DFT results

SevenNet-l3i5 (machine-learned potential) predicts that Al2InGaO6 (space group P-3m1) has a G$_{Hill}$ of 86.11 GPa, a polycrystalline Young's modulus (Hill) of 224.6 GPa, a stiffness matrix element C11 of 295.0 GPa, a stiffness matrix element C12 of 165.1 GPa, a stiffness matrix element C13 of 120.6 GPa and a stiffness matrix element C33 of 315.9 GPa.

SevenNet-l3i5 (machine-learned potential) predicts that orthorhombic PbAg$_2$ZrTe$_4$ (space group Cmm2) has a G$_{Hill}$ of 3.45 GPa, a polycrystalline Young's modulus (Hill) of 9.46 GPa, a ν$_{VRH}$ of 0.373, a polycrystalline longitudinal sound velocity of 1.702 km s⁻¹, a transverse sound velocity v$_t$ of the polycrystalline aggregate of 0.767 km s⁻¹ and a Debye temperature derived from elastic moduli of 77.76 K.

PET-OMat-S (machine-learned potential) predicts that hexagonal silicon carbide (space group P$\bar{6}$m2) has a G$_{Hill}$ of 188.2 GPa, a polycrystalline Young's modulus (Hill) of 419.3 GPa, a stiffness matrix element C11 of 518.8 GPa, a stiffness matrix element C12 of 146.6 GPa, a stiffness matrix element C13 of -138.3 GPa and a stiffness matrix element C33 of 853.4 GPa. Experiment gives SiC (6H, P63mc) a Young's modulus of 454.54 GPa (298 K, isotropic aggregate average from single-crystal elastic constants). Experiment gives SiC (phase not stated) a shear modulus of 181 GPa (sublimed, 3.157 g/cm3).

MACE-MPA-0 (machine-learned potential) predicts that rhombohedral ordered Ga$_{0.5}$Al$_{0.5}$As$_{0.5}$Sb$_{0.5}$ (space group R3m) has a G$_{Hill}$ of 26.57 GPa, a polycrystalline Young's modulus (Hill) of 68.53 GPa, a stiffness matrix element C11 of 95.07 GPa, a stiffness matrix element C12 of 35.19 GPa, a stiffness matrix element C13 of 30.08 GPa and a stiffness matrix element C33 of 107.3 GPa.

PET-OMat-S (machine-learned potential) predicts that CdHgSnSe4 (space group I-4) has a G$_{Hill}$ of 12.74 GPa, a polycrystalline Young's modulus (Hill) of 32.40 GPa, a stiffness matrix element C11 of 36.29 GPa, a stiffness matrix element C12 of 22.63 GPa, a stiffness matrix element C13 of 16.87 GPa and a stiffness matrix element C33 of 30.31 GPa.

PET-OMat-S (machine-learned potential) gives orthorhombic NaScBi$_2$As$_2$ (space group Pmm2) a G$_{Hill}$ of 14.44 GPa, a polycrystalline Young's modulus (Hill) of 37.92 GPa, a ν$_{VRH}$ of 0.313, a polycrystalline longitudinal sound velocity of 2.809 km s⁻¹, a transverse sound velocity v$_t$ of the polycrystalline aggregate of 1.465 km s⁻¹ and a Debye temperature derived from elastic moduli of 164.4 K.

PET-OMat-S (machine-learned potential) gives Li3In (space group Fm-3m) a G$_{Hill}$ of 14.26 GPa, a polycrystalline Young's modulus (Hill) of 35.79 GPa, a stiffness matrix element C11 of 33.03 GPa, a stiffness matrix element C12 of 20.04 GPa, a stiffness matrix element C44 of 23.96 GPa and a ν$_{VRH}$ of 0.255.

GFN1-xTB (tight binding) predicts that SnSi4Ge5 (space group I-4m2) has a G$_{Hill}$ of 33.86 GPa, a polycrystalline Young's modulus (Hill) of 88.14 GPa, a stiffness matrix element C11 of 126.6 GPa, a stiffness matrix element C12 of 39.08 GPa and a stiffness matrix element C13 of 57.08 GPa.

SevenNet-l3i5 (machine-learned potential) predicts that monoclinic Sr$_2$MgB$_2$S$_6$ (space group C2/m) has a G$_{Hill}$ of 14.61 GPa, a polycrystalline Young's modulus (Hill) of 39.00 GPa, a ν$_{VRH}$ of 0.334, a polycrystalline longitudinal sound velocity of 4.489 km s⁻¹, a transverse sound velocity v$_t$ of the polycrystalline aggregate of 2.239 km s⁻¹ and a Debye temperature derived from elastic moduli of 269.3 K.

PBE+D3(BJ) gives tetragonal zirconium silicon telluride (space group P4/nmm) (remark: doubtful) a G$_{Hill}$ of 63.63 GPa, a polycrystalline Young's modulus (Hill) of 153.7 GPa, a stiffness matrix element C11 of 203.9 GPa, a stiffness matrix element C12 of 55.12 GPa, a stiffness matrix element C13 of 66.67 GPa and a stiffness matrix element C33 of 82.14 GPa.

SevenNet-0 (machine-learned potential) predicts that Fe3PdN (space group Pm-3m) has a G$_{Hill}$ of 72.01 GPa, a polycrystalline Young's modulus (Hill) of 195.6 GPa, a stiffness matrix element C11 of 353.0 GPa, a stiffness matrix element C12 of 167.3 GPa and a stiffness matrix element C44 of 60.71 GPa.

SevenNet-0 (machine-learned potential) predicts that monoclinic ordered MgGe$_{0.5}$Si$_{0.5}$O$_3$ (space group Cc) has a G$_{Hill}$ of 49.79 GPa, a polycrystalline Young's modulus (Hill) of 126.7 GPa, a ν$_{VRH}$ of 0.272, a polycrystalline longitudinal sound velocity of 6.778 km s⁻¹, a transverse sound velocity v$_t$ of the polycrystalline aggregate of 3.791 km s⁻¹ and a Debye temperature derived from elastic moduli of 552.5 K.

r2SCAN meta-GGA predicts that orthorhombic strontium hydride (space group Pnma) (using the BaH$_2$ cell parameters) has a G$_{Hill}$ of 13.14 GPa, a polycrystalline Young's modulus (Hill) of 29.15 GPa, a ν$_{VRH}$ of 0.110, a polycrystalline longitudinal sound velocity of 3.336 km s⁻¹ and a transverse sound velocity v$_t$ of the polycrystalline aggregate of 2.209 km s⁻¹.

MACE-MPA-0 (machine-learned potential) predicts that rhombohedral Cd$_2$AsI (space group R$\bar{3}$m) has a G$_{Hill}$ of 6.09 GPa, a polycrystalline Young's modulus (Hill) of 17.34 GPa, a stiffness matrix element C11 of 59.70 GPa, a stiffness matrix element C12 of 33.46 GPa, a stiffness matrix element C13 of 24.31 GPa and a stiffness matrix element C33 of 59.71 GPa.

PET-OMAD-S+D3(BJ) (machine-learned potential) gives monoclinic Ga$_6$Te$_2$Se$_3$S (space group Cm) a G$_{Hill}$ of 20.59 GPa, a polycrystalline Young's modulus (Hill) of 51.28 GPa, a ν$_{VRH}$ of 0.245, a polycrystalline longitudinal sound velocity of 3.378 km s⁻¹, a transverse sound velocity v$_t$ of the polycrystalline aggregate of 1.962 km s⁻¹ and a Debye temperature derived from elastic moduli of 223.5 K.

PET-OMAD-S (machine-learned potential) predicts that trigonal ScIn$_2$N$_3$ (space group P3m1) has a G$_{Hill}$ of 46.82 GPa, a polycrystalline Young's modulus (Hill) of 125.9 GPa, a stiffness matrix element C11 of 216.2 GPa, a stiffness matrix element C12 of 104.0 GPa, a stiffness matrix element C13 of 87.53 GPa and a stiffness matrix element C33 of 222.6 GPa.

SevenNet-0 (machine-learned potential) gives hexagonal HfSiC$_2$ (space group P6$_3$mc) a G$_{Hill}$ of 68.30 GPa, a polycrystalline Young's modulus (Hill) of 183.2 GPa, a stiffness matrix element C11 of 313.2 GPa, a stiffness matrix element C12 of 146.4 GPa, a stiffness matrix element C13 of 145.8 GPa and a stiffness matrix element C33 of 244.5 GPa.

DFT (PBE) gives CsAu3Se2 (space group P-3m1) (on the lattice of RbAu3Se2) a G$_{Hill}$ of 4.74 GPa, a polycrystalline Young's modulus (Hill) of 12.52 GPa, a stiffness matrix element C11 of 22.08 GPa, a stiffness matrix element C12 of 9.77 GPa and a stiffness matrix element C13 of 9.73 GPa.

rigid-ion Morse (force field) gives rhombohedral ordered Mg$_{0.5}$Zn$_{0.5}$O (space group R$\bar{3}$m) a G$_{Hill}$ of 106.7 GPa, a polycrystalline Young's modulus (Hill) of 267.1 GPa and a total-energy difference E − E_Cm of -94.79 meV per atom.

MACE-MPA-0 (machine-learned potential) gives Ta2Ru2IrCo3 (space group C2/m) a G$_{Hill}$ of 118.3 GPa and a polycrystalline Young's modulus (Hill) of 308.9 GPa.

PET-OMat-S (machine-learned potential) predicts that Rb (space group Im-3m) has a G$_{Hill}$ of 0.54 GPa, a polycrystalline Young's modulus (Hill) of 1.56 GPa, a stiffness matrix element C11 of 4.24 GPa, a stiffness matrix element C12 of 3.86 GPa, a stiffness matrix element C44 of 1.04 GPa and a ν$_{VRH}$ of 0.435. As measured, it has a shear modulus of 0.91 GPa (bcc, 298 K), a Young's modulus of 2.34 GPa, a C11 of 2.96 GPa (cubic, single crystal, 170 K), a C12 of 2.45 GPa (single crystal, 298 K), a C44 of 1.71 GPa (cubic, single crystal, 170 K) and a Poisson's ratio of 0.352 (Voigt-Reuss-Hill average of measured elastic constants).

rigid-ion Morse (force field) predicts that rhombohedral CuAlSn$_2$O$_6$ (space group R3) has a G$_{Hill}$ of 67.90 GPa, a polycrystalline Young's modulus (Hill) of 178.9 GPa, a stiffness matrix element C11 of 310.8 GPa, a stiffness matrix element C12 of 107.6 GPa, a stiffness matrix element C13 of 86.21 GPa and a stiffness matrix element C33 of 293.3 GPa.

PET-OMat-S (machine-learned potential) predicts that cubic zirconia has a G$_{Hill}$ of 104.5 GPa, a polycrystalline Young's modulus (Hill) of 273.1 GPa, a stiffness matrix element C11 of 519.0 GPa, a stiffness matrix element C12 of 93.87 GPa and a stiffness matrix element C44 of 62.12 GPa. In experiments on it, the Young's modulus is 200 GPa (cubic, ceramic, 293 K), the C11 is 410 GPa (cubic, single crystal, Y2O3-stabilised, 4-20 wt% Y2O3), the C12 is 110 GPa (cubic, single crystal, Y2O3-stabilised, 4-20 wt% Y2O3) and the C44 is 60 GPa (cubic, single crystal). In experiments on ZrO2 (monoclinic, P21/c), the shear modulus is 96 GPa (polycrystal, 298 K).

rVV10 predicts that gamma-GeTe (space group Pnma) has a G$_{Hill}$ of 22.32 GPa, a polycrystalline Young's modulus (Hill) of 52.71 GPa and a ν$_{VRH}$ of 0.181. Experiment gives GeTe (R3m) a shear modulus of 23.4 GPa (ultrasonic pulse-echo time of flight), a Young's modulus of 50.9 GPa (resonant ultrasound spectroscopy at room temperature) and a Poisson's ratio of 0.27 (resonant ultrasound spectroscopy at room temperature).

PET-OMAD-S (machine-learned potential) gives tetragonal Ca$_2$ZnP$_2$ (space group I4/mmm) a G$_{Hill}$ of 16.39 GPa, a polycrystalline Young's modulus (Hill) of 43.57 GPa, a stiffness matrix element C11 of 82.91 GPa, a stiffness matrix element C12 of 32.75 GPa, a stiffness matrix element C13 of 11.01 GPa and a stiffness matrix element C33 of 107.0 GPa.

PBE+D3(BJ) gives InAlSe3 (space group P63/mmc) a G$_{Hill}$ of 21.65 GPa, a polycrystalline Young's modulus (Hill) of 58.41 GPa, a stiffness matrix element C11 of 86.95 GPa, a stiffness matrix element C12 of 67.45 GPa, a stiffness matrix element C13 of 35.19 GPa and a stiffness matrix element C33 of 130.4 GPa.

PET-OMat-S (machine-learned potential) gives MnS (space group P63/mmc) (on the lattice of MnSe) a G$_{Hill}$ of 14.23 GPa, a polycrystalline Young's modulus (Hill) of 35.76 GPa, a ν$_{VRH}$ of 0.257, a polycrystalline longitudinal sound velocity of 3.391 km s⁻¹, a transverse sound velocity v$_t$ of the polycrystalline aggregate of 1.941 km s⁻¹ and a Debye temperature derived from elastic moduli of 240.1 K. Measurements on unstrained MnS (NaCl type, Fm-3m) find a Debye temperature of 419 K (from elastic constants).

EAM (force field) gives rhombohedral NiPtAl$_5$ (space group R3m) (remark: doubtful: it relaxed to a cell whose proportions differ from the given one's by over 8%) a G$_{Hill}$ of 36.50 GPa, a polycrystalline Young's modulus (Hill) of 96.65 GPa, a stiffness matrix element C11 of 177.3 GPa, a stiffness matrix element C12 of 87.96 GPa, a stiffness matrix element C13 of 62.75 GPa and a stiffness matrix element C33 of 96.35 GPa.

PET-OMat-S (machine-learned potential) predicts that tetragonal Ag$_3$AsSe$_4$ (space group I$\bar{4}$2m) has a G$_{Hill}$ of 11.77 GPa, a polycrystalline Young's modulus (Hill) of 32.46 GPa, a stiffness matrix element C11 of 54.31 GPa, a stiffness matrix element C12 of 39.45 GPa, a stiffness matrix element C13 of 39.98 GPa and a stiffness matrix element C33 of 53.07 GPa.

MACE-MPA-0 (machine-learned potential) predicts that rhombohedral InScO$_3$ (space group R32) has a G$_{Hill}$ of 68.53 GPa, a polycrystalline Young's modulus (Hill) of 179.9 GPa, a stiffness matrix element C11 of 270.1 GPa, a stiffness matrix element C12 of 133.6 GPa, a stiffness matrix element C13 of 104.8 GPa and a stiffness matrix element C33 of 226.3 GPa.

SevenNet-0 (machine-learned potential) gives monoclinic SnCO$_4$ (space group P2) a G$_{Hill}$ of 25.76 GPa, a polycrystalline Young's modulus (Hill) of 68.87 GPa, a ν$_{VRH}$ of 0.337, a polycrystalline longitudinal sound velocity of 4.680 km s⁻¹, a transverse sound velocity v$_t$ of the polycrystalline aggregate of 2.321 km s⁻¹ and a Debye temperature derived from elastic moduli of 345.9 K.

r2SCAN meta-GGA predicts that HfO2 (space group P42/nmc) has a G$_{Hill}$ of 71.86 GPa, a polycrystalline Young's modulus (Hill) of 193.4 GPa, a stiffness matrix element C11 of 410.2 GPa, a stiffness matrix element C12 of 254.0 GPa and a stiffness matrix element C13 of 70.52 GPa. Measurements on HfO2 (P21/c) find a shear modulus of 109.2 GPa (powder, sonic resonance at room temperature). Measurements on HfO2 (monoclinic, P21/c) find a Young's modulus of 246 GPa (ceramic, 298 K).